Computed values

Calculations on the Ge₃U (111) surface (Pm3̄m) (4.8 Å thick film) with r2SCAN+SOC yield a density of states within about 0.2 eV of the Fermi level of 2.417 states/eV per atom.
Calculations on a (100) surface slab of KNa₂Se₄V (thickness ≈ 11 Å, indices referred to the ordered cell, Te substituted for the outermost Se) with HSE06 hybrid DFT yield an ionization energy of 5.9 eV.
Calculations on a sheet of Hf3Ti2S10 with N12 yield an ionization energy of 6.1 eV.
Calculations on the Ag₂BiIn₅Ni₂ (112̄0) surface (P3m1) (6.8 Å thick film) with r2SCAN+rVV10 yield a work function of 4.3 eV.
Calculations on silver on the molybdenum site in MoO₃-II (P2₁/m) (1/8 substitution) with DFT-LDA yield a calculated gap between filled and empty levels of 0.000 eV.
Calculations on the (10-10) surface of Hf6AgSb2 (P-62m) (20.0 Å film) with HSE12s yield a density of states within about 0.2 eV of the Fermi level of 0.621 states/eV per atom.
Calculations on arsenic on the silicon site (3-fold site) in Hf₃Ni₂Si₄ (C2/m) (1/12 substitution) with r2SCAN+rVV10 yield a substitution energy of 0.8 eV.
With DFT-LDA, we obtain for titanium on the tin site in ilmenite-type O₃SnZn (1/8 substitution) a calculated widest gap near the Fermi level of 1.669 eV and a calculated gap between filled and empty levels of 1.669 eV. As measured, undoped O3SnZn (R-3) has an optical gap of 3.7 eV (at an unstated temperature, by optical absorption).
With r2SCAN meta-GGA, we obtain for a neutral vacancy on the zinc sublattice in FeZnZr₆ (C2/m) (cell size N_atoms = 32) a mean outward shift of the defect site's first shell of neighbours of -0.103 Å and a largest shift of a host atom of 0.131 Å.
With r2SCAN+rVV10, we obtain for a neutral F interstitial in MnZn2WO6 (R3) (40-atom cell, from the pure elements) (remark: not the ground state; doubtful: it includes the strain energy of another functional's geometry) a formation energy of -1.5 eV.
With mBEEF, we obtain for C substituting for N in Ga4NP2As (Pm) (1 in 4) (remark: doubtful: it includes the strain energy of another functional's geometry) a substitution energy of 1.7 eV.
With MS0, we obtain for KLa₂O₆Ta (C2/m) a calculated widest gap near the Fermi level of 4.377 eV and a calculated gap between filled and empty levels of 4.377 eV.
Calculations on K substituting for La in La2ZnGe (Fm-3m) (1 in 16) with r2SCAN meta-GGA yield a density of states within about 0.4 eV of the Fermi level of 0.657 states/eV per atom.
Calculations on the RhSn₄ (110) surface (Ccce) (11.1 Å thick film) with PET-OMAD-S (machine-learned potential) yield a surface energy of 0.8 J/m².
With r2SCAN+SOC, we obtain for a neutral vacancy on the palladium sublattice (site 1 of 5) in CuPd₁₂Sb₃ (P4/mmm) (cell size N_atoms = 32) a density of states within about 0.4 eV of the Fermi level of 0.423 states/eV per atom.
With r2SCAN meta-GGA, we obtain for the (100) surface of Sc2PdSi2 (P4/mbm) (9.5 Å film) a density of states within about 0.2 eV of the Fermi level of 0.597 states/eV per atom.
With r2SCAN meta-GGA, we obtain for the CoFe₂Pt₃ (110) surface (P2/m) (9.2 Å thick film) a mean distance to the nearest neighbour of 2.557 Å, a distance between the film's outermost nuclei of 8.321 Å and a shortest distance between two atoms of 2.469 Å.
With r2SCAN meta-GGA, we obtain for Au₂Ga₂NiPdPt₂ (P4mm) a density of states within about 0.4 eV of the Fermi level of 0.306 states/eV per atom and an energy of mixing from PtPdAuGa and PtNiAuGa in the P4mm structure of 17.66 meV/atom.
With DFT-LDA, we obtain for ordered AlSi₀.₅Ge₀.₅O₃ (P31m) a hole mass (harmonic mean over directions) of 0.762 m_e and an energy of mixing from AlGeO3 and AlSiO3 in the P-31m structure of -12.45 meV/atom.
With PET-OMat-S (machine-learned potential), we obtain for Zr substituting for Hf (site 4 of 4) in Hf7C3 (R-3m) (1 in 28) a substitution energy of 0.1 eV.
With r2SCAN+SOC, we obtain for the Ca₂Se₄Sn (010) surface (Pbam) (11.7 Å thick film) an ionization energy of 5.3 eV.
With HSE06 hybrid DFT, we obtain for a neutral vacancy on the tantalum sublattice in NbRu₆Ta₂Ti₃ (I4/mmm) (24-atom cell, chemical potentials of the pure elements) (remark: doubtful: it includes the strain energy of another functional's geometry) a formation energy of 1.5 eV.
Calculations on CsMgBi (P4/nmm) with DFT (PBEsol) yield a lattice constant a of 4.998 Å, a lattice constant c of 8.976 Å, a density of 5.423 g/cm³, a mean distance to the nearest neighbour of 3.278 Å and a shortest distance between two atoms of 3.003 Å.
Calculations on magnesium on the scandium site in InRu₃Sc₄ (P4/mmm) (1/16 substitution) with DFT (PBEsol) yield a density of states within about 0.4 eV of the Fermi level of 0.526 states/eV per atom.